Calculations on rock-salt calcium monoselenide (001) (8.9 Å film) with RPBE yield an electron affinity of 2.05 eV. In the lab, CaSe (Fm-3m) shows an electron affinity of 2.32 eV (temperature dependence of conductivity and thermionic emission). With HSE06@PBE, we obtain for trigonal C2 Hf1 Si1 (11-20) (space group P3m1) (10.0 Å film) an electron affinity of 2.05 eV.